| formula | symmetry | system | functional | remark | result | experiment |
|---|---|---|---|---|---|---|
| vanadium titanium molybdenum sulfide (VTiMoS₆) | P3m1 | keeping the WTiMoS₆ lattice | r2SCAN+D3(BJ) | doubtful: the average over energy may be far from the value at the Fermi level itself, and can even change the other way | density of states within about 0.2 eV of the Fermi energy 0.239 states/eV per atom | - |
| titanium germanide (TiGe) | P2₁3 | - | DFT (r2SCAN) | - | E_form -0.47 eV per atom | - |
| Pb2Cd3SnTe6 | P3m1 | - | DFT (r2SCAN) | - | calculated band gap 0.00 eV | - |
| cesium calcium bismuth bromide (CsCaBiBr₆) | P3̄1c | - | r2SCAN0 | doubtful: it includes the strain energy of another functional's geometry | relative energy vs. P312 ordering -0.004 meV atom⁻¹ | - |
| rubidium fluoride (RbF) | R3m | - | HISS | - | me* 0.50 m0 | - |
| Ta₂V₂Cr₇FeMo₄ | I4̄2m | - | SevenNet-l3i5 (machine-learned potential) | - | E_form -0.06 eV per atom | - |
| Mo2Al3 | I4/mmm | -1.2% biaxial strain in the (001) plane | OFR2 | - | V/N 14.9 Å^3/atom | - |
| C40 NbSi2 | P6222 | - | DFT-PBEsol | - | V/N 14.4 Å^3/atom | volume 14.60 Å³/atom (diffraction) |
| magnesium tantalum oxide (MgTaO₂) | C2/m | - | OFR2 | - | V/N 9.9 Å^3/atom | - |
| Hg-Ag compound Hg₃Ag | Pmm2 | - | hybrid DFT (HSE06) | - | E_form 0.05 eV per atom | - |
| Cu-Zn-In compound Cu₅Zn₄In | P4/mmm | - | hybrid DFT (HSE06) | - | lowest zone-center optical phonon frequency (negative if imaginary) 57.46 cm⁻¹ | - |
| cubic perovskite LaScO₃ | - | - | DFT (r2SCAN) | without LO-TO splitting | highest-frequency Γ mode without LO–TO splitting 659 cm⁻¹ | - |
| NaYbO2 | R-3m | - | HSE06+BSE | - | n_BSE(589 nm) 1.944 | - |
| Nb-Mo-Pt compound Nb₅MoPt₄ | P4/mmm | - | DFT-PBEsol | - | calculated band gap 0.00 eV | - |
| MoSi₂C₃ | Cmc2₁ | - | DFT-PBEsol | - | E_form 0.18 eV per atom | - |
| manganese tin tantalum oxide (MnSn₂TaO₈) | Immm | - | r2SCAN-L | - | calculated band gap 0.20 eV | - |
| iron palladium antimonide (FePdSb) | P4/nmm | - | PET-OMat-S (machine-learned potential) | - | Voigt–Reuss–Hill shear modulus 23.50 GPa; polycrystalline Young's modulus (Hill) 65.63 GPa; c11 144.1 GPa; c12 117.4 GPa; c13 67.31 GPa; c33 162.6 GPa | - |
| NaAgBaCoV₂O₈ | P3m1 | - | DFT-PBEsol | - | E_form -2.06 eV per atom | - |
| C6H3F3 | C2/c | - | HSE06+D3 | - | lattice parameter a 8.049 angstrom; b-axis length 10.83 angstrom; lattice parameter c 7.313 angstrom; crystal density 1.653 g/cm3; average distance from each atom to its closest neighbor 1.211 angstrom; ∠(a, c) of the conventional cell 123.6 ° | a = 7.424, b = 11.59, c = 7.047 Å (single crystal, 233 K, single-crystal X-ray diffraction, on the paper's own axes) |
| Li-Zn-In compound LiZnIn₂ | R3̄m | - | hybrid DFT (HSE06) | - | E_form -0.08 eV per atom | - |
| samarium manganese germanide (SmMnGe) | P4/nmm | - | DFT (r2SCAN) | - | net spin moment 3.18 μB/atom | - |
| C₁₂H₄Br₄O₂ | P2₁/c | - | r2SCAN+D3(BJ) | - | V/N 14.4 Å^3/atom | volume 14.55 Å³/atom (100 K, diffraction) |
| pyrite-type GeN2 | Pa-3 | -2% uniaxial strain along [111] | evGW@r2SCAN | - | calculated band gap 4.55 eV | - |
| magnesium zinc sulfide (Mg₄ZnS₅) | R3̄m | - | DFT-PBEsol | - | mh* (harmonic average over directions) 0.870 m0; Voigt–Reuss–Hill shear modulus 51.73 GPa; polycrystalline Young's modulus (Hill) 128.4 GPa; c11 153.0 GPa; c12 49.49 GPa | - |